compound; space group; case; theory; remark; result; experiment
Rb2KYF6; P21/c; neutral F vacancy (site 2 of 3), 40-atom cell; HSE06; -; maximum host-atom displacement 0.143 Å; -
Au2SbTe; R-3m; (11-20) surface plane, 8.1 Å thick film; HSE06; doubtful; electronic density of states near the Fermi level (within about 0.2 eV) 0.396 states/eV per atom; -
Np; P4/nmm; (100) surface, 9.1 Å film; PBEsol; -; electronic density of states near the Fermi level (within about 0.2 eV) 2.834 states/eV per atom; -
Sc4Rh2CuZn; R-3m; (10-10) surface, 6.6 Å film; r2SCAN+rVV10; -; E_vac − EF 3.48 eV; -
Eu2O2S; P-3m1; (10-11) surface plane, 5.9 Å thick film; r²SCAN; -; E_vac − EF 2.61 eV; -
CoPdZr4; P4/mcc; -; PBEsol; -; E_f -0.40 eV per atom; -
ordered In0.25Ga0.75P; Pm-3m; -; PBEsol; -; E_f -0.02 eV per atom; -
Ni4Pt4Ru4Ta3Ti; Immm; -; r²SCAN; -; "electronic density of states near the Fermi level (within about 0.4 eV) 0.705 states/eV per atom; energy of mixing ΔE_mix (reference states: TaRuNiPt and TiRuNiPt, both in space group Pmmm) -4.954 meV per atom"; -
Ag8ScZn2; C2/m; (110) surface plane, 7.9 Å thick film; PBEsol; -; specific surface energy 1.36 J m-2; -
InSSc2; R3m; (11-20) surface plane, 3.5 Å thick film; r²SCAN; -; "mean NN distance 2.597 Å; film thickness (nucleus to nucleus) 2.270 Å; separation of the closest pair of atoms 2.505 Å"; -
huanzalaite (MgO4W); -; scandium on the tungsten site, site fraction 1/4; TPSS; -; "net spin magnetic moment per cell 3 μB; maximum site-projected spin moment 0.633 μB"; -
BaSnCuSe3; -; (001) film, about 9 Å thick (on the ordered crystal's own axes), with S for the outermost Se; r²SCAN; -; E_vac − EF 4.69 eV; -
ordered Sn0.25Ge0.125Si0.625; P3m1; neutral native silicon interstitial, 64-atom simulation cell; HISS; -; computed energy gap between occupied and unoccupied states 0.018 eV; -
H6Rb3Rh; Fm-3m; -; PET-OMat-S+D3(BJ) (machine-learned potential); without LO-TO splitting; highest phonon wavenumber at q = 0 (without LO–TO splitting) 1906 1/cm; -
FeSSe; P21/c; phosphorus on the sulfur site, site fraction 1/8; r²SCAN; -; ΔE_sub 0.42 eV; -
Sn5Te7; P-3m1; indium on the tin site (site 2 of 3), site fraction 1/15; r²SCAN; doubtful: it includes the strain energy of another functional's geometry; ΔE_sub -0.39 eV; -
K6MnTe4; P63mc; neutral missing tellurium atom (8-fold site), 44-atom simulation cell; r2SCAN+rVV10; -; "net spin magnetic moment per cell 20 μB; maximum site-projected spin moment 4.520 μB"; -
O2Sn; Pnma; -; HISS; -; computed smallest direct gap 4.319 eV; O2Sn (tetragonal, P42/mnm): band gap = 3.6 eV
NbWS2Se2; C2/m; sheet, 1 layer; rVV10; -; energy of cleavage 0.46 J m-2; -
Al3Pt12W; P4/mmm; lead on the aluminum site (site 1 of 2), site fraction 1/6; r²SCAN; -; ΔE_sub 2.83 eV; -
Pt8Ti; I4/mmm; -; HSE12s; -; electronic density of states near the Fermi level (within about 0.4 eV) 0.663 states/eV per atom; -
ordered Zr0.8Ti0.2Zn; P4/mmm; -; PBEsol; without LO-TO splitting; highest phonon wavenumber at q = 0 (without LO–TO splitting) 233 1/cm; -
ZrTiGeSi3; C2; -; r²SCAN; -; electronic density of states near the Fermi level (within about 0.2 eV) 0.337 states/eV per atom; -
Bi2Sc3Se; C2/m; neutral missing bismuth atom (site 2 of 3), relative to the pure elements, supercell of 36 atoms; r²SCAN; -; formation enthalpy 2.76 eV; -
Mn2W; Fd-3m; neutral missing tungsten atom, 24-atom supercell, W-rich conditions; OFR2; doubtful: it includes the strain energy of another functional's geometry; formation enthalpy 3.74 eV; -
ordered NiGa0.8Al0.2; P4/mmm; (101) surface plane, 8.5 Å thick film; LDA; -; E_vac − EF 4.57 eV; -
Mg3N2; P63/mmc; carbon on the nitrogen site (5-fold site), site fraction 1/28; LDA; doubtful: it includes the strain energy of another functional's geometry; ΔE_sub 5.51 eV; -
FeMnSi; P3m1; neutral antisite manganese on the iron sublattice (next to 2 Mn and 6 Si), relative to the pure elements, supercell of 36 atoms; optPBE-vdW; "not the ground state; doubtful: it includes the strain energy of another functional's geometry"; formation enthalpy 0.51 eV; -
In5La4Y; P4/mmm; (101) surface plane, 11.2 Å thick film; r2SCAN+SOC; doubtful: it includes the strain energy of another functional's geometry; specific surface energy 1.12 J m-2; -
CdK2Sn; Cmcm; neutral missing cadmium atom, relative to the pure elements, supercell of 32 atoms; r2SCAN+D3(BJ); -; formation enthalpy 1.44 eV; -
MgO3Si post-perovskite; -; -; r2SCAN+rVV10; -; V/N 8.1 Å³/atom; MgO3Si (Pbca): volume = 10.39 Å³/atom (diffraction)
CuSScSe; C2/m; (100) surface plane, 12.4 Å thick film; PBEsol; -; conduction band minimum below the vacuum level 4.20 eV; -